Simulation summary

Task: estimate the DFT-HSE06 result for a (11-20)-oriented surface of Si-XII (16.4 Å thick hydrogen-passivated film).
Answer: ionization potential (IP) 4.66 eV

Q: What does DFT-PBEsol give for a (110)-oriented surface of SrCaOsH6 (F-43m, No. 216) (5.2 Å thick film)?
A: The ionization potential (IP) is 3.90 eV.

Task: estimate the DFT-PBE result for an atomically thin sheet of SnBiSbTe4 (R3m, No. 160) (1 monolayer) (remark: doubtful).
Answer: ionization potential (IP) 4.99 eV

Q: What does r²SCAN+rVV10 give for a sheet of MoSSe (C2/m) (2 layers)?
A: The ionization potential (IP) is 5.42 eV.

Q: What does revPBE give for a (010)-oriented surface of HfSiO4 (Cmmm, No. 65) (13.0 Å thick film)?
A: The ionization potential (IP) is 7.07 eV.

Task: estimate the DFT (LDA) result for an atomically thin sheet of B2PN.
Answer: ionization potential (IP) 5.27 eV

Task: estimate the DFT-PBE result for a (010)-oriented surface of BaSeS (Cc, No. 9) (9.8 Å thick film).
Answer: ionization potential (IP) 4.37 eV

Q: What does rev-vdW-DF2 give for an atomically thin sheet of ScGeSbTe4 (R3m, No. 160) (1 monolayer) (remark: doubtful)?
A: The ionization potential (IP) is 5.05 eV.

Q: What does HSE06@PBE give for a (100)-oriented surface of YTaO4 (P2_1, No. 4) (5.2 Å thick film)?
A: The ionization potential (IP) is 7.91 eV.

Task: estimate the HSE06@PBE result for a (010)-oriented surface of Ga2AlPAs2 (Imm2, No. 44) (6.0 Å thick film).
Answer: ionization potential (IP) 5.59 eV

Task: estimate the DFT-PBEsol result for the (100) surface of Au4O3S3 (C2) (12.9 Å film).
Answer: ionization potential (IP) 5.79 eV

Task: estimate the DFT-HSE06 result for an atomically thin sheet of Sb2Te3 (R-3m, No. 166) (2 ML).
Answer: ionization potential (IP) 4.86 eV

Q: What does DFT-PBE give for a (11-20)-oriented surface of ordered InP0.8As0.2 (R3m, No. 160) (8.5 Å thick film)?
A: The ionization potential (IP) is 5.17 eV.

Q: What does DFT (LDA) give for an atomically thin sheet of GaSe (P-6m2, No. 187) (1 monolayer)?
A: The ionization potential (IP) is 6.08 eV.
Experiment gives GaSe (P-6m2) an ionisation energy of 5.4 eV (ultraviolet photoemission in ultrahigh vacuum).

Q: What does DFT-r2SCAN give for a (001)-oriented surface of CsBaI3 (Pnma, No. 62) (10.1 Å thick film)?
A: The ionization potential (IP) is 5.78 eV.

Task: estimate the DFT-PBE result for a (11-20)-oriented surface of TiSiC2 (R3m, No. 160) (9.5 Å thick film).
Answer: ionization potential (IP) 4.24 eV

Task: estimate the rev-vdW-DF2 result for a sheet of BAs (P63/mmc) (4 layers).
Answer: ionization potential (IP) 5.17 eV

Q: What does DFT-HSE06 give for a film with its surfaces parallel to the (001) planes of Al2Si2O7 (ca. 9 Å thick, in the ordered crystal's own setting)?
A: The ionization potential (IP) is 8.24 eV.

Task: estimate the DFT-PBE result for a (111)-oriented surface of fluorite CdF2 (15.8 Å thick film).
Answer: ionization potential (IP) 8.26 eV
Experiment gives CdF2 (Fm-3m) an ionisation energy of 11.7 eV (photoemission threshold, UPS).

Task: estimate the DFT-r2SCAN result for the (11-20) surface of InGa2Al2Sb5 (R3m) (8.9 Å film).
Answer: ionization potential (IP) 4.91 eV

Q: What does optB86b-vdW give for a (100)-oriented surface of alpha-NaN3 (14.8 Å thick film)?
A: The ionization potential (IP) is 5.65 eV.

Q: What does DFT-r2SCAN give for the (110) surface of MgO (Fm-3m) (6.0 Å film)?
A: The ionization potential (IP) is 4.91 eV.
Experiment gives MgO (Fm-3m) an ionisation energy of 6.7 eV (MIES).

Task: estimate the DFT-r2SCAN result for an atomically thin sheet of HfTiSiGeTe8 (remark: doubtful).
Answer: ionization potential (IP) 4.94 eV

Task: estimate the r²SCAN+rVV10 result for a film with its surfaces parallel to the (0001) planes of Si3N4 (about 7 Å thick, with antimony in place of the outermost nitrogen).
Answer: ionization potential (IP) 5.44 eV

Task: estimate the LAK result for a (001)-oriented surface of ordered Sc0.5In0.5N (I4_1/amd, No. 141) (9.1 Å thick film).
Answer: ionization potential (IP) 3.90 eV

Task: estimate the optB88-vdW result for a (001)-oriented surface of TiGeO4 (P2_1/c, No. 14) (4.9 Å thick film).
Answer: ionization potential (IP) 7.34 eV

Task: estimate the DFT-PBE result for a (110)-oriented surface of cubic AlP (5.8 Å thick film).
Answer: ionization potential (IP) 5.58 eV

Task: estimate the DFT-PBEsol result for a (010)-oriented surface of ordered Sn0.5Ge0.5S (Cm, No. 8) (7.7 Å thick film).
Answer: ionization potential (IP) 4.67 eV

Q: What does PBE+D3(BJ) give for a (110)-oriented surface of zinc-blende CdS (16.8 Å thick film)?
A: The ionization potential (IP) is 6.00 eV.
In experiments on CdS (phase not stated), the ionisation energy is 6.7 eV (single crystal, (110) face, 1x1 surface).

Q: What does PBE+D3 give for a neutral tin vacancy defect in a sheet of BaSnF4 (supercell of 24 atoms) (remark: doubtful)?
A: The ionization potential (IP) is 5.96 eV.

Task: estimate the DFT-PBE result for a (010)-oriented surface of ordered Zr0.5Ti0.5O2 (Pc, No. 7) (15.0 Å thick film).
Answer: ionization potential (IP) 7.19 eV

Task: estimate the PBE0@PBE result for the (110) surface of SiO2 (I-4) (12.5 Å film).
Answer: ionization potential (IP) 9.92 eV
Experimentally, SiO2 (amorphous) has an ionisation energy of 9.4 eV.